Crystal & Space group & System & Method & Remark & Heat of formation [eV/atom] & experiment \\
\hline
TiGe3O8 & Immm & - & LAK & doubtful: it includes the strain energy of another functional's geometry & -2.23 & - \\
VNbO$_4$ & Pmma, no. 51 & - & r2SCAN & doubtful: it includes the strain energy of another functional's geometry & -2.60 & - \\
ZrTiSe$_2$Te$_2$ & Pm, no. 6 & - & r2SCAN & doubtful: it includes the strain energy of another functional's geometry & -1.15 & - \\
Ba$_2$NaAgCu$_2$O$_4$ & P$\bar{1}$, no. 2 & - & PBE & - & -1.42 & - \\
Sn$_2$GeSe$_6$ & C2/m, no. 12 & isolated sheet, number of layers: 1 & revTPSS & doubtful: it includes the strain energy of another functional's geometry & -0.34 & - \\
SnGeBi4Se8 & Cm & - & r2SCAN+D3(BJ) & - & -0.38 & - \\
ordered W$_{0.8}$Mo$_{0.2}$S$_2$ & Cm, no. 8 & - & MACE-MPA-0+D3(BJ) (machine-learned potential) & - & -0.97 & - \\
Al$_2$InGaTe$_4$ & I222, no. 23 & - & PET-OMat-S (machine-learned potential) & - & -0.19 & - \\
MoCrS$_2$Se$_2$ & P3m1, no. 156 & - & LDA & doubtful: it includes the strain energy of another functional's geometry & -0.78 & - \\
TiO$_2$-B & - & - & PW91 & doubtful: it includes the strain energy of another functional's geometry & -3.19 & TiO2 (phase not stated): formation enthalpy -912 kJ/mol, or -3.15 eV/atom (298 K) \\
1T-TiSe$_2$ & - & - & LDA & - & -1.18 & - \\
ZrSnSe$_4$ & P2/m, no. 10 & - & SevenNet-l3i5 (machine-learned potential) & doubtful: it includes the strain energy of another functional's geometry & -0.80 & - \\
HfZr$_2$N$_3$ & Immm, no. 71 & - & PET-OMat-S (machine-learned potential) & - & -1.82 & - \\
Cd2Zn2SSe3 & Pm & - & PBEsol & - & -0.61 & - \\
InB3N4 & P-43m & - & PET-OMAD-S (machine-learned potential) & - & -0.34 & - \\
CaCu5-type GdCo$_5$ & - & - & MACE-MPA-0 (machine-learned potential) & not the ground state & -0.09 & - \\
Ba2NiWO6 & Fm-3m & - & PBE & - & -2.35 & - \\
RuNiSi & P$\bar{6}$2m, no. 189 & - & PBEsol & - & -0.40 & - \\
In$_2$Ga$_2$Te$_3$Se & Fmm2, no. 42 & - & RPBE & doubtful: it includes the strain energy of another functional's geometry & -0.30 & - \\
antifluorite Li$_2$S & - & - & MACE-MPA-0+D3(BJ) (machine-learned potential) & - & -1.47 & formation enthalpy -441.4 kJ/mol, or -1.525 eV/atom (298 K) \\
NbWTe4 & - & sheet & PBEsol & - & -0.15 & - \\
PdNi$_2$ & P$\bar{3}$m1, no. 164 & - & vdW-DF-cx & doubtful: it includes the strain energy of another functional's geometry & 0.09 & - \\
VCoB$_2$ & I$\bar{4}$m2, no. 119 & - & r2SCAN & - & -0.58 & - \\
Ta$_2$W & P4/mmm, no. 123 & - & MACE-MPA-0 (machine-learned potential) & - & -0.07 & - \\
Zr$_6$CN$_5$ & P$\bar{3}$m1, no. 164 & - & AM05 & - & -1.71 & - \\
Ti$_2$N$_2$O & Cmc2$_1$, no. 36 & - & LDA & doubtful: it includes the strain energy of another functional's geometry & -2.06 & - \\
MnFeTe2 & P-3m1 & - & PBEsol & - & 0.00 & - \\
baddeleyite-type TaNO & - & - & PBEsol & - & -2.07 & - \\
Cu$_2$NI & C2, no. 5 & - & PET-OMat-S (machine-learned potential) & - & 0.33 & - \\
NaLiAl$_2$Se$_4$ & C222$_1$, no. 20 & - & PBEsol & - & -0.99 & - \\
ZrSiO4 & I41/amd & - & LDA & - & -3.58 & formation enthalpy -2033.4 kJ/mol (zircon, 298 K) \\
AgP2BiSe6 & P21 & - & optB88-vdW & doubtful: it includes the strain energy of another functional's geometry & -0.10 & - \\